| Compound | Symmetry | Case | lab value | Method | Remark | Result |
|---|---|---|---|---|---|---|
| CaCu<sub>2</sub>S<sub>2</sub> | P-3m1 | - | - | DFT (r2SCAN) | - | density 4.49 g/cm³; energy above competing phases 17 meV/atom; cohesive energy 4.26 eV/atom |
| Magnéli phase V<sub>6</sub>O<sub>11</sub> | - | - | formation enthalpy = -4099 kJ/mol (powder, 298.15 K, combustion calorimetry) | hybrid DFT (HSE06) | - | formation energy -2.64 eV per atom |
| Nb<sub>3</sub>N<sub>2</sub> | Immm | - | - | DFT (r2SCAN) | - | net magnetic moment 0.00 μB per atom |
| HfCo2B2 | I4/mmm | - | - | DFT (r2SCAN) | - | formation energy -0.63 eV per atom |
| Lu<sub>24</sub>Cu<sub>7</sub>FeO<sub>48</sub> | P-1 | - | - | DFT (r2SCAN) | - | volume 12.2 Å³ per atom |
| Zr3N2 | R-3m | (01-15) surface | - | RPBE | - | adsorption energy of H by RPBE -1.259 eV |
| zinc-blende aluminium phosphide | - | Li incorporated on the Al sublattice (Li<sub>Al</sub>) | - | r2SCAN, against HSE06's band edges | - | peak of the defect's emission 0.72 eV; defect's classical barrier to capture 0.37 eV |
| Mg<sub>2</sub>GaPN<sub>4</sub> | Pmn2<sub>1</sub> | - | - | r2SCAN+rVV10 | - | shear modulus 89 GPa; Young's modulus 229 GPa |
| Ba<sub>15</sub>CaO<sub>4</sub>F<sub>24</sub>(2 4 -1) slab | Cm | - | - | DFT (r2SCAN) | - | surface energy 0.37 J/m² |
| lithium calcium germanate | I-42m | - | - | hybrid DFT (HSE06) | - | theoretical band gap 6.21 eV |
| DyZnPO | R-3m | - | - | an optimally tuned hybrid | 4f levels left out | theoretical band gap 2.09 eV |
| Pr<sub>2</sub>NiGe<sub>3</sub> | P6/mmm | - | - | DFT (r2SCAN) | - | bulk modulus 91 GPa |